DFT results

- Al1 B2 O6 Y1 (space group R3̄): HSE06+BSE binding energy of the lowest direct exciton 1.495 eV, energy of the lowest bright exciton 6.325 eV, refractive index at 589 nm with excitons 1.797
- Ir2 V1 Zn1 (space group P4/mmm): PBEsol+DMFT calculated band gap 0.00 eV
- Ca1 Cl1 I1 (space group C2/m): vdW-DF2 volume 36.5 Å³/atom
- C₈H₁₈N₂O₄ (space group C2/m), under an applied pressure of 1 GPa: vdW-DF calculated band gap 4.83 eV
- Ag2 S4 Sc1 Tl1 (space group I4̄): PET-OMat-S (machine-learned potential) volume 25.4 Å³/atom
- scheelite-type CaMoO4 (space group I41/a): PET-OMat-S (machine-learned potential) volume 13.4 Å³/atom; vs measured: volume = 12.98 Å³/atom (diffraction)
- La4 N4 Ni1 Pd1 (space group Cmmm), biaxially strained by +2.4% in the (001) plane: PBEsol calculated band gap 0.00 eV
- Ag3 As1 Se3 (space group R3c), biaxially strained by +1.5% in the (0001) plane: vdW-DF calculated band gap 1.04 eV
- Nb3 O10 V1 (space group P1), biaxially strained by +0.8% in the (001) plane: PBEsol energy relative to the unstrained cell 0.817 meV/atom, mean in-plane stress, positive in tension 1.608 GPa
- Pd2ScTe3 (space group P-3m1): HSE06 volume 24.3 Å³/atom
- Al4 C1 N2 Se1 (space group I4̄2m): mBEEF volume 13.0 Å³/atom
- tetragonal BaTiO₃, ε_[110] = +1.2%, uniaxial: PBEsol lowest optical phonon at the zone centre (negative if imaginary) -156.9 cm⁻¹, mean electronic relative permittivity 6.361, long-wavelength refractive index (mean over directions) 2.522; vs measured: unstrained BaTiO3 (P4mm): electronic permittivity = 5.76 (square of refractive index), refractive index = 2.4 (average)